Computed values

compound, space group, case, method, volume per atom [Å³/atom], expt.
barium hexaboride, "Pm-3m, cubic", -, r²SCAN, 11.1, volume 11.11 Å³/atom (diffraction)
α-titanium, "P63/mmc, hexagonal", -, PET-OMAD-S (machine-learned potential), 16.7, volume 17.64 Å³/atom (diffraction)
Zr2NbCN2, P3m1, -, GGA-PBEsol, 11.6, -
AlB2N2P, "P3m1, trigonal", -, GGA-PBEsol, 9.5, -
ordered Si0.5Ge0.5, "Pmma, orthorhombic", under biaxial strain of -0.5% in the (001) plane, GGA-PBEsol, 21.1, -
ordered Zr0.25Ti0.75C, "Pm-3m, cubic", -, GGA-PBE, 11.0, -
antifluorite potassium sulfide, -, P = 8 GPa, PBE+D3, 26.5, K2S (Fm-3m) at ambient pressure: volume 33.65 Å³/atom (diffraction)
Ta2Si, P-3m1, -, r²SCAN, 17.5, -
rock salt scandium nitride, -, under biaxial strain of +0.75% in the (001) plane, SevenNet-l3i5 (machine-learned potential), 11.6, unstrained ScN (Fm-3m): volume 11.39 Å³/atom (diffraction)
NbRuSi, F-43m, -, MACE-MPA-0 (machine-learned potential), 17.7, -
NaCl-type barium sulfide, -, under biaxial strain of +2% in the (001) plane, GGA-PBEsol, 33.0, unstrained BaS (Fm-3m): volume 32.58 Å³/atom (diffraction)
BeZnS2, "P3m1, trigonal", under uniaxial strain of +1% in the [0001] direction, SevenNet-0 (machine-learned potential), 17.5, -
hcp thallium, -, -, optB88-vdW, 31.7, "volume 28.57 Å³/atom (297 K, diffraction)"
Nb2AlC MAX phase, P63/mmc, -, GGA-PBEsol, 14.3, -
tetragonal yttrium dicarbide, -, P = 6 GPa, r2SCAN+SOC, 13.3, YC2 (I4/mmm) at ambient pressure: volume 13.95 Å³/atom (diffraction)
fluorite-type AuGa2, -, -, r²SCAN, 18.9, volume 18.57 Å³/atom (diffraction)
ordered K1.25Na0.75O, "P-43m, cubic", -, GGA-PBE, 19.8, -
InAlN2, R-3m, -1% biaxial strain in the (0001) plane, PET-OMat-S (machine-learned potential), 10.5, -
AlBAs2, "R3m, rhombohedral", -, PET-OMAD-S (machine-learned potential), 18.2, -
SrCP2, R-3m, -, rev-vdW-DF2, 30.5, -
lithium cyanamide, "I4/mmm, tetragonal", P = 3 GPa, GGA-PBEsol, 11.0, Li2CN2 (I4/mmm) at ambient pressure: volume 11.78 Å³/atom (diffraction)
B11 TiAg, "P4/nmm, tetragonal", -, GGA-PBEsol, 16.6, TiAg (P4/mmm): volume 17.17 Å³/atom (diffraction)
BeCdSeTe, "Pmm2, orthorhombic", -, r²SCAN, 25.4, -
GaBAsSb, R3m, +2.4% biaxial strain in the (0001) plane, r²SCAN, 21.4, -